First-principles data

Crystal	Symmetry	Case	Method	Remark	Result	experiment
pyrite-type NiAs2	Pa-3	(001) surface, 8.7 Å film	DFT (PBE)	-	density of states within about 0.2 eV of the Fermi energy 0.411 states/eV per atom	-
B20 RhGe	P213	-	DFT (PBEsol)	-	formation enthalpy -0.56 eV/atom	RhGe (Pnma): formation enthalpy = -0.59 eV per atom (by direct synthesis calorimetry)
TaNi3	Pmmn	(100) surface, 8.5 Å film	DFT (PBEsol)	doubtful: it includes the strain energy of another functional's geometry	γ_surf 2.82 J/m²	-
(110)-oriented anatase IrO₂ surface	-	thickness t = 6.8 Å	DFT (PBEsol)	-	density of states within about 0.2 eV of the Fermi energy 0.729 states/eV per atom	-
(0001)-oriented hcp Cs surface	-	thickness t = 8.8 Å	DFT (PBEsol)	-	density of states within about 0.2 eV of the Fermi energy 1.197 states/eV per atom	-
ordered HgSe₀.₈Te₀.₂	I-4m2	-	DFT (PBEsol)	doubtful	G_Hill 13.71 GPa; Young's modulus (Voigt–Reuss–Hill average) 37.63 GPa; elastic stiffness coefficient c11 73.92 GPa; elastic stiffness coefficient c12 31.12 GPa; elastic stiffness coefficient c13 43.83 GPa; elastic stiffness coefficient c33 58.09 GPa	-
LaPd2Zn	P63/mmc	(10-10) surface, 11.4 Å film	DFT (PBEsol)	-	work function Φ 3.41 eV	-
InN	-	(11-20) thin film, approximately 7 Å thick	HSE06@PBE	-	theoretical minimum direct energy gap 1.181 eV	-
NiCdSn₂	-	(10-10) thin film, roughly 7 angstroms thick, using the ordered phase's crystallographic axes	DFT (PBE)	-	density of states within about 0.2 eV of the Fermi energy 0.578 states/eV per atom	-
RhCuAl4	I422	-	PET-OMAD-S (machine-learned potential)	without LO-TO splitting	top zone-centre optical mode 345 cm⁻¹	-
ordered LiAl₀.₂₅Ga₀.₇₅O₂	C2	-	MACE-MPA-0 (machine-learned potential)	-	formation enthalpy -2.33 eV/atom	-
Li2TaNbO6	R-3	(11-20) surface, 5.2 Å film	vdW-DF-C09	doubtful: it includes the strain energy of another functional's geometry	γ_surf 1.29 J/m²	-